Relaxed structures from a DFT study of interstitial P in YF3 (Pnma)

They can include metastable forms and reference structures, such as a clean host or a free molecule. Learned potentials proposed many of the starting structures, and made any amorphous part.

A periodic cell (F72PY24, charge +4, net moment 1 μB), relaxed in HSE06 with forces of up to 0.21 eV/Å left:
97
Lattice="6.3732 -6.8609 4.3766 -6.3732 -6.8609 -4.3766 6.3732 0 -8.7532" pbc="T T T"
F 2.093 -6.449 -11.511
Y 2.251 -8.584 -10.826
Y 5.465 -8.716 -9.271
F 1.114 -7.305 -9.285
F 3.068 -5.048 -9.086
Y 5.528 -1.598 -8.981
Y 0.827 -5.168 -8.483
F 5.291 -10.671 -8.162
F 3.536 -8.467 -8.208
F -1.009 -6.446 -8.2
F 5.517 -4.045 -8.184
F 5.583 -6.524 -7.823
F 8.459 -3.97 -7.289
F 7.815 -6.438 -7.187
F 6.71 -8.426 -7.073
F 2.124 -6.337 -7.071
F 2.039 -3.754 -7.064
F 8.504 -10.791 -7.034
F 2.36 -10.621 -7.038
F 0.217 -8.619 -6.965
F 6.452 -1.672 -6.951
Y 3.848 -4.935 -6.869
Y 4.139 -11.942 -6.624
P 6.452 -6.877 -6.463
Y 2.411 -8.477 -6.255
F 6.305 -12 -6.176
F -0.14 -5.107 -6.184
Y 8.915 -8.905 -6.109
F -2.124 -7.307 -6.085
F 4.269 -2.95 -6.055
Y 2.396 -1.632 -6.129
F 6.246 -5.317 -5.978
F 4.286 -0.395 -5.979
F 4.363 -9.67 -5.859
F 4.198 -7.046 -5.876
F 7.487 -7.206 -5.119
F 9.206 -5.149 -4.959
F 1.083 -9.843 -4.911
F 7.251 -9.725 -4.872
F -5.386 -7.185 -4.925
F 1.039 -7.25 -4.922
F 7.457 -2.994 -4.948
F 3.047 -11.973 -4.688
Y -0.815 -8.599 -4.726
F -3.356 -5.109 -4.741
F 3.027 -4.996 -4.684
F 1.099 -2.948 -4.733
Y 5.584 -1.679 -4.608
Y 0.801 -5.135 -4.165
Y 5.269 -8.68 -4.056
Y 0.843 -11.931 -4.026
F 9.709 -8.655 -3.98
F -3.038 -8.544 -4.039
F 3.348 -1.726 -3.979
F 5.288 -10.855 -3.851
F -1.078 -10.698 -3.851
F 3.13 -8.473 -3.938
F -1.087 -6.465 -3.924
F 11.6 -6.351 -3.852
F -1.127 -3.855 -3.949
F 5.354 -3.853 -3.869
F 5.527 -6.424 -3.755
Y 7.323 -4.932 -3.798
F 2.127 -13.232 -2.664
F 8.604 -6.383 -2.711
F 2.154 -10.681 -2.635
F 0.093 -8.651 -2.594
F 2.122 -6.369 -2.648
Y -2.392 -5.234 -2.596
Y 4.072 -5.136 -2.501
F 0.097 -1.675 -2.514
Y 4.023 -12.023 -2.395
F 6.628 -8.545 -2.399
F 2.002 -3.958 -2.389
F -0.26 -5.172 -1.991
Y 2.347 -1.621 -1.947
F -0.212 -11.883 -1.76
F 4.328 -9.72 -1.847
Y 2.303 -8.546 -1.839
F 6.28 -5.051 -1.755
F -2.304 -9.874 -1.695
F 4.29 -7.305 -1.732
F 4.197 -3.015 -1.7
F -2.185 -7.27 -1.621
F -1.981 -3.093 -1.608
F 0.878 -7.236 -0.655
F 1.043 -9.829 -0.458
F 7.452 -7.224 -0.451
F 1.053 -2.742 -0.464
Y 1.086 -4.892 -0.375
F 3.202 -5.351 -0.333
Y 5.55 -8.537 -0.183
Y 0.791 -11.992 0.264
F 3.288 -8.555 0.436
F 5.36 -6.417 0.603
Y 4.032 -5.119 1.904
F 4.04 -7.284 2.684

A periodic cell (F72PY24, charge +3), relaxed in HSE06:
97
Lattice="6.3732 -6.8609 4.3766 -6.3732 -6.8609 -4.3766 6.3732 0 -8.7532" pbc="T T T"
F 2.113 -6.443 -11.479
Y 2.291 -8.572 -10.743
Y 5.522 -8.708 -9.256
F 1.073 -7.298 -9.288
F 3.054 -5.053 -9.087
Y 5.545 -1.619 -8.972
Y 0.791 -5.134 -8.503
F 3.451 -8.515 -8.311
F 5.324 -10.682 -8.212
F -1.032 -6.417 -8.206
F 5.494 -4.07 -8.186
F 5.499 -6.622 -7.828
F 6.833 -8.558 -7.259
F 8.479 -3.996 -7.216
F 7.734 -6.459 -7.11
F 2.045 -6.32 -7.116
F 2.02 -3.746 -7.078
F 8.525 -10.763 -7.036
F 2.281 -10.636 -7.032
F 0.168 -8.581 -6.962
Y 3.814 -4.954 -6.859
F 6.486 -1.698 -6.944
Y 4.109 -11.937 -6.716
P 6.341 -6.986 -6.418
Y 2.364 -8.484 -6.295
F 6.275 -11.98 -6.187
F -0.164 -5.092 -6.164
Y 2.378 -1.632 -6.167
Y 8.887 -8.813 -6.118
F -2.14 -7.294 -6.066
F 4.252 -2.961 -6.054
F 4.357 -9.658 -5.964
F 6.12 -5.328 -5.989
F 4.287 -0.402 -5.998
F 3.989 -7.014 -5.868
F 1.06 -9.824 -4.922
F 7.26 -9.735 -4.906
F -5.351 -7.199 -4.917
F 1.039 -7.249 -4.918
F 7.747 -7.164 -4.906
F 7.453 -3.008 -4.935
F 9.381 -5.066 -4.821
F 1.087 -2.945 -4.753
F 3.068 -11.959 -4.728
Y -0.832 -8.582 -4.705
F -3.341 -5.122 -4.733
F 3.008 -4.939 -4.681
Y 5.563 -1.686 -4.62
Y 5.344 -8.607 -4.24
Y 0.861 -11.941 -4.074
Y 0.803 -5.13 -4.144
F 9.754 -8.67 -3.95
F -3.037 -8.548 -3.998
F 3.338 -1.726 -3.983
F -1.058 -10.708 -3.857
F 3.198 -8.547 -3.941
F -1.082 -6.449 -3.898
Y 7.329 -5.018 -3.878
F -1.103 -3.849 -3.892
F 5.272 -10.773 -3.825
F 5.474 -6.415 -3.77
F 11.653 -6.372 -3.847
F 5.366 -3.851 -3.848
F 2.133 -13.238 -2.692
F 2.159 -10.691 -2.691
F 2.154 -6.383 -2.695
F 0.108 -8.625 -2.6
F 8.597 -6.359 -2.638
Y -2.384 -5.204 -2.551
Y 4.069 -5.125 -2.492
F 0.108 -1.68 -2.507
Y 4.016 -11.999 -2.407
F 6.578 -8.558 -2.442
F 2.006 -3.965 -2.384
Y 2.336 -8.548 -1.871
F -0.241 -5.163 -1.944
Y 2.345 -1.624 -1.944
F -0.177 -11.916 -1.77
F 6.278 -5.076 -1.78
F -2.233 -9.853 -1.729
F 4.264 -9.772 -1.7
F 4.284 -7.296 -1.708
F 4.19 -3.006 -1.682
F -2.141 -7.249 -1.603
F -2.008 -3.059 -1.597
F 0.918 -7.21 -0.675
F 1.076 -9.872 -0.557
F 7.44 -7.243 -0.469
F 1.07 -2.776 -0.453
F 3.196 -5.333 -0.309
Y 1.068 -4.923 -0.283
Y 5.536 -8.537 -0.192
Y 0.826 -11.988 0.27
F 3.299 -8.508 0.467
F 5.367 -6.41 0.598
Y 4.071 -5.112 1.93
F 4.08 -7.252 2.71

A periodic cell (F72PY24, charge +2, net moment 1 μB), relaxed in HSE06 with forces of up to 0.15 eV/Å left:
97
Lattice="6.3732 -6.8609 4.3766 -6.3732 -6.8609 -4.3766 6.3732 0 -8.7532" pbc="T T T"
F 1.982 -6.634 -11.666
Y 2.345 -8.697 -10.446
F 1.065 -7.287 -9.268
F 3.05 -5.131 -9.09
Y 5.563 -8.522 -9.03
Y 5.497 -1.682 -8.917
Y 0.868 -5.14 -8.472
F 3.332 -8.592 -8.358
F 5.339 -6.381 -8.263
F 5.238 -10.657 -8.194
F -1.056 -6.433 -8.235
F 5.346 -3.866 -8.243
F 8.649 -10.9 -7.124
F 2.136 -10.723 -7.1
F 2.162 -6.428 -7.09
F 8.531 -6.431 -7.106
F 2.131 -3.869 -7.073
F 8.539 -3.844 -7.053
F 6.545 -8.579 -6.979
F 0.141 -8.594 -6.923
F 6.534 -1.741 -6.885
Y 3.967 -12.002 -6.822
Y 4.047 -5.137 -6.806
Y 2.411 -8.581 -6.3
Y 8.734 -8.577 -6.318
Y 2.333 -1.722 -6.316
F 6.241 -11.989 -6.203
F -0.153 -5.119 -6.239
F 6.244 -5.134 -6.166
F 4.283 -7.298 -6.067
F 4.248 -2.991 -6.051
F 4.243 -9.859 -6.022
F 4.218 -0.433 -6.034
F -1.969 -7.091 -5.844
F 7.468 -9.869 -4.954
F 1.14 -9.924 -4.928
F 1.129 -7.343 -4.938
F 7.435 -7.295 -4.916
F 1.034 -2.994 -4.88
F 3.048 -11.991 -4.764
F 3.067 -5.153 -4.787
F 9.377 -5.137 -4.76
F 7.376 -3.024 -4.827
Y -0.646 -8.701 -4.692
Y 5.568 -8.549 -4.673
Y 5.511 -1.72 -4.651
P -3.188 -6.866 -4.375
Y 0.881 -5.178 -4.206
Y 0.817 -12.059 -4.093
Y 7.184 -5.173 -4.072
F 3.374 -8.584 -3.987
F 9.684 -8.569 -3.96
F 3.329 -1.729 -4.034
F -1.035 -10.755 -3.893
F 5.376 -10.698 -3.919
F -1.106 -3.979 -3.873
F 5.317 -6.427 -3.83
F 11.622 -6.377 -3.809
F 5.283 -3.853 -3.792
F -2.795 -8.566 -3.731
F -0.809 -6.518 -3.66
F 2.238 -13.333 -2.777
F 2.107 -10.718 -2.753
F 2.156 -6.434 -2.756
F 2.129 -3.914 -2.769
Y 4.035 -11.89 -2.674
F 8.469 -6.424 -2.68
F 0.176 -8.653 -2.58
F 6.508 -8.588 -2.58
F 0.012 -1.825 -2.642
Y 4.019 -5.144 -2.428
Y -2.12 -5.068 -2.181
Y 2.127 -1.791 -2.191
Y 2.343 -8.555 -1.939
F -0.171 -11.927 -1.791
F 6.208 -5.143 -1.767
F 4.213 -9.879 -1.693
F -0.007 -5.035 -1.727
F -2.1 -9.865 -1.615
F 4.22 -7.29 -1.641
F -2.234 -7.249 -1.593
F -2.123 -2.946 -1.602
F 4.102 -2.824 -1.622
F 0.81 -0.34 -0.711
F 2.799 -12.021 -0.633
F 1.055 -7.264 -0.559
F 1.041 -9.827 -0.477
F 7.413 -7.341 -0.483
F 1.112 -2.88 -0.497
F 3.053 -5.107 -0.377
Y 5.487 -8.608 -0.316
Y 0.65 -11.879 0.32
Y 0.892 -5.112 0.323
F 3.326 -8.614 0.384
F 5.324 -6.457 0.565
Y 4.036 -5.167 1.945
F 4.222 -7.287 2.763

A periodic cell (F72PY24, charge +1), relaxed in HSE06 with forces of up to 0.15 eV/Å left:
97
Lattice="6.3732 -6.8609 4.3766 -6.3732 -6.8609 -4.3766 6.3732 0 -8.7532" pbc="T T T"
F 2.205 -6.392 -11.421
Y 2.455 -8.549 -10.471
Y 5.492 -1.667 -9.307
F 0.948 -7.343 -9.193
F 3.028 -5.196 -9.139
Y 5.599 -8.572 -9.008
Y 0.807 -5.163 -8.535
Y -0.934 -8.572 -8.377
F 3.389 -8.566 -8.311
F 5.275 -3.949 -8.3
F 5.358 -10.714 -8.223
F 5.357 -6.455 -8.193
F -1.111 -6.368 -8.219
F 2.03 -3.905 -7.171
F 6.968 -1.296 -7.247
F 8.489 -10.731 -7.099
F 2.103 -6.487 -7.086
F 8.462 -6.361 -7.084
F 8.474 -3.781 -7.06
F 2.145 -10.713 -7.049
F 6.503 -8.564 -6.954
Y 4.02 -11.942 -6.898
Y 3.956 -5.227 -6.893
F 0.262 -8.59 -6.662
P 5.441 -1.959 -6.647
Y 8.661 -8.562 -6.34
F 6.195 -12.059 -6.207
Y 2.415 -8.585 -6.16
F 6.157 -5.061 -6.163
F -2.053 -7.336 -6.088
F -0.154 -5.184 -6.149
F 4.397 -0.585 -6.101
F 4.277 -9.861 -6.026
F 4.256 -7.293 -6.016
F 3.924 -3.066 -6.014
F -5.337 -7.211 -5.061
F 7.372 -9.861 -4.951
F 1.023 -2.992 -4.963
F 7.388 -7.271 -4.919
F 3.052 -12.041 -4.847
F 1.101 -9.865 -4.788
F 1.093 -7.294 -4.783
F -3.319 -5.169 -4.753
F 3.012 -5.189 -4.8
F 9.413 -5.093 -4.773
F 7.456 -2.97 -4.767
Y 5.538 -8.569 -4.653
Y -0.822 -8.567 -4.522
Y 0.869 -12.014 -4.112
F 9.56 -8.573 -4.14
Y 0.856 -5.135 -4.1
Y 7.21 -5.127 -4.128
F -3.022 -8.562 -3.974
F 3.36 -8.575 -3.975
F 3.254 -1.67 -3.963
F -1.053 -10.715 -3.864
F 11.657 -6.431 -3.909
F -1.039 -3.861 -3.853
F 5.285 -3.909 -3.852
F 5.323 -10.719 -3.825
F -1.053 -6.42 -3.835
F 5.328 -6.425 -3.824
F 2.2 -13.283 -2.759
F 8.586 -6.444 -2.751
F 2.171 -10.739 -2.701
F 2.159 -6.401 -2.672
F 2.183 -3.842 -2.724
F 0.179 -1.715 -2.654
F 6.431 -8.575 -2.604
F 0.159 -8.574 -2.509
Y -2.337 -5.137 -2.466
Y 4.04 -11.971 -2.411
Y 4.036 -5.167 -2.428
Y 8.54 -8.595 -2.062
Y 2.361 -8.569 -1.905
Y 2.369 -1.702 -1.875
F -0.162 -11.974 -1.809
F -0.128 -5.139 -1.808
F 6.256 -5.118 -1.809
F -2.171 -2.981 -1.749
F 4.322 -2.938 -1.733
F -2.09 -9.848 -1.643
F 4.236 -9.84 -1.636
F -2.07 -7.287 -1.624
F 4.237 -7.285 -1.638
F 7.398 -7.295 -0.604
F 1.003 -2.969 -0.563
F 1.089 -9.861 -0.518
F 1.085 -7.284 -0.51
F 3.049 -5.076 -0.364
Y 5.514 -8.566 -0.267
Y 0.853 -12.017 0.255
Y 0.829 -5.123 0.258
F 3.318 -8.555 0.377
F 5.341 -6.403 0.517
Y 4.008 -5.097 1.881
F 4.179 -7.254 2.612

A periodic cell (F72PY24, net moment 1 μB), relaxed in HSE06:
97
Lattice="6.3732 -6.8609 4.3766 -6.3732 -6.8609 -4.3766 6.3732 0 -8.7532" pbc="T T T"
F 2.251 -6.377 -11.447
Y 2.494 -8.531 -10.457
Y 5.479 -1.634 -9.308
F 0.965 -7.309 -9.236
F 2.954 -5.25 -9.165
Y 5.605 -8.604 -8.991
Y -0.968 -8.509 -8.594
Y 0.804 -5.141 -8.499
F 5.131 -4.152 -8.521
F 3.405 -8.551 -8.294
F 5.346 -10.747 -8.191
F -1.093 -6.343 -8.173
F 5.369 -6.535 -8.146
F 7.158 -1.367 -7.371
F 2.09 -3.893 -7.168
F 8.493 -10.721 -7.084
F 2.092 -6.481 -7.079
F 8.445 -6.368 -7.1
F 8.496 -3.795 -7.071
F 2.154 -10.743 -7.021
F 6.503 -8.6 -6.944
Y 3.959 -5.234 -6.895
Y 4.009 -12.023 -6.817
F 0.197 -8.569 -6.769
P 5.749 -2.221 -6.761
Y 2.288 -1.699 -6.39
Y 8.657 -8.549 -6.34
F 6.212 -12.052 -6.176
Y 2.38 -8.608 -6.197
F 6.16 -5.087 -6.198
F -2.102 -7.312 -6.051
F -0.155 -5.15 -6.144
F 4.267 -9.863 -6.013
F 4.221 -7.302 -5.992
F 4.029 -3.104 -5.99
F 4.054 -0.388 -5.881
F -5.349 -7.18 -5.101
F 7.372 -7.265 -4.952
F 1.049 -2.989 -4.965
F 7.382 -9.848 -4.93
F 3.024 -11.932 -4.763
F 1.063 -9.853 -4.824
F 1.073 -7.294 -4.822
F 3.019 -5.182 -4.786
F -3.333 -5.128 -4.761
F 9.415 -5.11 -4.783
F 7.564 -2.965 -4.728
Y -0.831 -8.556 -4.564
Y 5.531 -8.563 -4.634
Y 0.847 -12.003 -4.092
F 9.601 -8.555 -4.132
Y 0.857 -5.133 -4.101
Y 7.22 -5.105 -4.138
F 3.34 -8.585 -3.967
F -3.006 -8.565 -3.946
F 11.672 -6.456 -3.853
F -1.032 -3.85 -3.855
F 3.236 -1.748 -3.899
F -1.059 -10.706 -3.842
F 5.321 -10.697 -3.811
F -1.067 -6.409 -3.843
F 5.332 -6.398 -3.833
F 5.325 -3.857 -3.823
F 2.195 -13.277 -2.768
F 8.483 -6.417 -2.791
F 2.133 -10.713 -2.676
F 2.171 -6.418 -2.695
F 2.166 -3.858 -2.715
F 0.179 -1.712 -2.664
F 6.489 -8.557 -2.597
F 0.163 -8.578 -2.529
Y 4.014 -11.959 -2.41
Y -2.315 -5.117 -2.429
Y 4.037 -5.144 -2.439
Y 2.36 -8.557 -1.897
F -0.08 -5.178 -1.861
Y 2.363 -1.711 -1.858
F -0.18 -11.969 -1.792
F 6.223 -5.114 -1.773
F -2.176 -2.932 -1.792
F 4.254 -7.277 -1.658
F 4.276 -2.964 -1.664
F -2.082 -9.854 -1.619
F 4.24 -9.828 -1.646
F -2.035 -7.277 -1.605
F 7.419 -7.277 -0.585
F 0.961 -2.996 -0.591
F 1.084 -9.863 -0.498
F 1.076 -7.287 -0.516
F 3.03 -5.099 -0.374
Y 5.548 -8.559 -0.3
Y 0.845 -12.021 0.289
Y 0.795 -5.122 0.261
F 3.323 -8.538 0.36
F 5.334 -6.409 0.526
Y 3.991 -5.094 1.88
F 4.156 -7.221 2.624

A periodic cell (F72PY24, charge -1), relaxed in HSE06:
97
Lattice="6.3732 -6.8609 4.3766 -6.3732 -6.8609 -4.3766 6.3732 0 -8.7532" pbc="T T T"
F 2.063 -6.436 -11.515
Y 2.253 -8.632 -10.752
Y 5.447 -8.613 -9.385
F 0.992 -7.304 -9.358
F 2.932 -5.104 -9.256
Y 5.591 -1.763 -9.01
F 5.059 -6.326 -8.692
F 3.283 -8.585 -8.522
Y 0.835 -5.16 -8.495
F 5.284 -10.762 -8.299
F -1.051 -6.459 -8.218
F 5.372 -3.915 -8.195
F 2.139 -6.46 -7.196
F 2.141 -10.754 -7.149
F 8.552 -10.737 -7.124
F 8.399 -3.991 -7.1
F 2.174 -3.929 -7.054
F 0.135 -8.567 -6.962
P 6.347 -8.464 -6.975
F 6.476 -1.776 -6.959
F 6.409 -6.75 -6.895
Y 4.031 -12.02 -6.835
Y 4.045 -5.185 -6.836
Y 2.362 -8.599 -6.389
Y 2.362 -1.733 -6.274
F 6.216 -11.933 -6.184
Y 8.855 -8.632 -6.156
F -0.134 -5.176 -6.183
F -2.135 -7.328 -6.053
F 4.195 -2.985 -6.009
F 4.258 -0.449 -6.02
F 4.094 -9.947 -5.921
F 4.062 -7.252 -5.908
F 6.014 -4.789 -5.905
F 1.065 -9.891 -4.977
F 1.084 -7.317 -4.97
F -5.323 -7.331 -4.914
F 1.075 -3.03 -4.886
F 7.441 -2.964 -4.869
F 3.044 -12.085 -4.754
F 7.478 -9.892 -4.753
F -3.328 -5.182 -4.779
F 9.411 -5.212 -4.79
F 3.057 -5.118 -4.759
Y -0.809 -8.604 -4.728
F 7.536 -7.305 -4.73
Y 5.523 -1.755 -4.645
Y 5.466 -8.614 -4.464
Y 0.858 -12.035 -4.118
F -3.086 -8.641 -4.064
Y 0.864 -5.179 -4.126
Y 7.211 -5.162 -4.093
F 3.334 -1.721 -3.969
F -1.022 -10.754 -3.872
F 3.287 -8.615 -3.908
F 9.794 -8.621 -3.94
F -1.02 -6.46 -3.905
F -1.05 -3.909 -3.877
F 5.311 -10.78 -3.819
F 11.741 -6.452 -3.804
F 5.332 -6.433 -3.811
F 5.338 -3.825 -3.715
F 2.17 -10.763 -2.759
F 2.181 -6.456 -2.76
F 2.134 -13.313 -2.695
F 0.18 -8.612 -2.7
F 2.157 -3.885 -2.722
F 8.544 -6.427 -2.647
F 0.175 -1.763 -2.584
Y 4.028 -12.052 -2.461
F 6.533 -8.607 -2.47
Y -2.351 -5.188 -2.482
Y 4.03 -5.164 -2.463
Y 2.388 -8.617 -1.895
F -2.243 -7.391 -1.941
F -0.081 -5.156 -1.909
Y 2.353 -1.751 -1.915
F -0.142 -12.043 -1.824
F -2.254 -9.95 -1.789
F 6.242 -5.196 -1.781
F 4.259 -9.895 -1.667
F 4.253 -7.33 -1.645
F -2.033 -3.081 -1.633
F 4.234 -3.023 -1.649
F 1.028 -9.932 -0.679
F 1.022 -7.302 -0.683
F 7.448 -7.33 -0.49
F 1.059 -3.048 -0.539
F 3.033 -5.155 -0.429
Y 5.555 -8.619 -0.253
Y 0.821 -5.268 0.195
Y 0.829 -11.995 0.25
F 3.401 -8.652 0.403
F 5.339 -6.461 0.517
F 2.353 -6.533 1.569
Y 4.034 -5.209 1.884
F 4.363 -7.328 2.762

A periodic cell (F72PY24, charge -2, net moment 1 μB), relaxed in HSE06 with forces of up to 0.17 eV/Å left:
97
Lattice="6.3732 -6.8609 4.3766 -6.3732 -6.8609 -4.3766 6.3732 0 -8.7532" pbc="T T T"
F 2.089 -6.447 -11.49
Y 2.238 -8.657 -10.767
F 0.995 -7.295 -9.347
F 5.1 -6.269 -9.271
F 2.938 -5.114 -9.192
Y 5.571 -1.753 -9.001
F 3.325 -8.515 -8.527
Y 0.857 -5.155 -8.455
F 5.194 -10.903 -8.405
F -1.046 -6.457 -8.209
F 5.362 -3.92 -8.184
F 2.165 -6.457 -7.158
F 8.629 -6.529 -7.161
F 6.045 -6.274 -7.175
F 2.148 -10.767 -7.136
F 8.674 -10.804 -7.111
F 8.363 -3.991 -7.104
P 6.345 -8.791 -6.992
F 2.184 -3.947 -6.99
F 0.137 -8.521 -6.939
F 6.455 -1.795 -6.934
Y 4.039 -12.035 -6.82
Y 4.138 -5.188 -6.76
Y 2.359 -8.598 -6.39
Y 2.354 -1.738 -6.276
F 6.228 -11.954 -6.173
Y 8.803 -8.642 -6.187
F -0.127 -5.175 -6.187
F -2.128 -7.319 -6.031
F 4.176 -2.957 -5.987
F 4.253 -0.449 -5.997
F 4.028 -9.979 -5.88
F 4.065 -7.286 -5.877
F 5.955 -4.611 -5.683
F 1.041 -9.894 -4.982
F 1.104 -7.317 -4.951
F -5.336 -7.324 -4.901
F -3.376 -5.207 -4.85
F 1.072 -3.02 -4.868
F 7.472 -7.266 -4.785
F 9.358 -5.246 -4.797
F 7.495 -2.92 -4.8
F 3.031 -12.115 -4.746
F 7.544 -9.878 -4.666
Y -0.817 -8.594 -4.702
F 3.108 -5.112 -4.73
Y 5.533 -1.759 -4.63
Y 5.488 -8.601 -4.517
Y 0.842 -12.045 -4.079
F -3.154 -8.682 -4.111
Y 0.898 -5.161 -4.147
Y 7.21 -5.155 -4.052
F 3.305 -8.613 -3.895
F 9.78 -8.601 -3.93
F -0.981 -6.442 -3.898
F -1.079 -3.914 -3.893
F 3.348 -1.707 -3.943
F -1.027 -10.752 -3.839
F 5.326 -10.775 -3.824
F 11.744 -6.496 -3.771
F 5.324 -6.419 -3.785
F 5.361 -3.761 -3.578
F 2.186 -10.76 -2.793
F 2.212 -6.443 -2.76
F 2.137 -13.33 -2.702
F 0.21 -8.618 -2.713
F 8.545 -6.451 -2.651
F 2.223 -3.855 -2.735
F 0.17 -1.752 -2.584
Y 4.024 -12.053 -2.465
F 6.529 -8.605 -2.473
Y -2.255 -5.253 -2.358
Y 4.05 -5.155 -2.429
F -2.246 -7.562 -2.136
F 0.082 -5.025 -2.039
Y 2.402 -8.627 -1.905
Y 2.353 -1.742 -1.897
F -0.132 -12.08 -1.838
F -2.279 -9.988 -1.766
F 4.262 -9.901 -1.668
F 6.256 -5.223 -1.744
F 4.259 -7.334 -1.629
F -2.019 -3.072 -1.609
F 4.239 -3.015 -1.595
F 1.03 -9.971 -0.732
F 1.067 -7.333 -0.698
Y -0.908 -8.611 -0.646
F 7.436 -7.337 -0.484
F 1.036 -3.028 -0.547
F 3.074 -5.165 -0.398
Y 5.543 -8.631 -0.242
Y 0.824 -5.268 0.112
Y 0.846 -11.975 0.294
F 3.388 -8.643 0.402
F 5.319 -6.471 0.527
Y 3.997 -5.23 1.903
F 4.331 -7.324 2.759

A periodic cell (F72PY24, charge -3), relaxed in HSE06:
97
Lattice="6.3732 -6.8609 4.3766 -6.3732 -6.8609 -4.3766 6.3732 0 -8.7532" pbc="T T T"
F 2.172 -6.464 -11.56
Y 2.408 -8.545 -10.653
F 1.113 -7.266 -9.259
F 2.921 -5.152 -9.332
Y 5.562 -8.53 -9.019
Y 5.523 -1.742 -8.991
F 3.339 -8.605 -8.379
Y 0.908 -5.025 -8.406
F 5.369 -13.304 -8.17
F -0.985 -6.429 -8.182
F 5.376 -6.373 -8.216
F 5.353 -3.875 -8.225
F 5.396 -10.703 -8.134
F 8.525 -10.741 -7.203
F 8.606 -6.409 -7.206
F 6.654 -8.516 -7.136
F 2.25 -6.421 -7.093
F 2.469 -3.968 -7.115
F 8.586 -3.785 -7.149
F 2.131 -10.8 -7.033
F 6.591 -1.704 -6.957
F 0.165 -8.582 -6.937
Y 4.163 -11.994 -6.724
Y 4.232 -5.216 -6.589
Y 2.386 -8.573 -6.326
Y 8.746 -8.605 -6.337
F 6.502 -5.048 -6.329
Y 2.306 -1.703 -6.336
F 6.326 -12.085 -6.152
F 4.315 -7.486 -6.22
F -0.113 -5.113 -6.218
F -2.199 -7.274 -6.062
F 4.205 -9.874 -5.985
F 4.406 -3.006 -6.013
F 4.318 -0.465 -5.977
F 7.35 -9.909 -5.193
F 7.446 -7.303 -5.051
F 1.036 -7.267 -4.973
F 0.998 -3.005 -4.957
F 9.439 -4.984 -4.891
F 7.501 -2.96 -4.892
F 3.002 -12.153 -4.797
F 1.237 -9.729 -4.792
F -3.288 -5.09 -4.776
F 2.937 -5.044 -4.776
Y -0.856 -8.671 -4.749
Y 5.621 -1.701 -4.654
F 5.117 -6.091 -4.564
Y 5.611 -8.505 -4.454
Y 7.324 -5.199 -4.176
Y 0.804 -5.134 -4.124
F 5.188 -10.827 -3.986
F 9.694 -8.692 -3.998
F 3.423 -8.402 -3.981
F 3.488 -1.792 -4.003
F -1.062 -6.429 -3.897
F -1.076 -3.875 -3.887
F -2.868 -8.544 -3.823
F 5.427 -3.829 -3.82
F -0.924 -10.647 -3.583
F 6.909 -9.496 -2.966
F 9.002 -6.458 -3.045
F 2.22 -10.683 -2.793
F 2.107 -6.369 -2.801
F 2.019 -3.829 -2.765
F 2.11 -13.071 -2.559
F 0.099 -8.47 -2.627
Y 4.038 -11.983 -2.453
Y -2.356 -5.15 -2.502
F -0.077 -1.786 -2.45
Y 4.119 -5.131 -2.442
P 6.399 -6.845 -2.201
Y 2.192 -1.619 -2.189
Y 2.262 -8.562 -2.055
F -0.166 -5.13 -1.821
F 4.293 -9.756 -1.746
F 3.955 -2.866 -1.663
F -0.229 -12.04 -1.64
F -2.099 -9.815 -1.575
F -2.119 -7.231 -1.594
F -2.16 -3.049 -1.63
F 3.795 -7.238 -1.357
F 5.887 -4.196 -1.435
F 1.03 -9.853 -0.644
F 1.057 -7.253 -0.608
F 1.072 -2.96 -0.554
F 1.049 -0.462 -0.562
F 3.105 -5.003 -0.403
Y 5.474 -8.497 -0.226
Y 7.187 -5.19 0.052
Y 0.863 -12.026 0.242
F 7.682 -7.604 0.161
Y 0.903 -5.093 0.213
F 3.361 -8.71 0.49
F 5.353 -6.393 0.65
Y 4.053 -5.091 1.936
F 4.193 -7.286 2.806
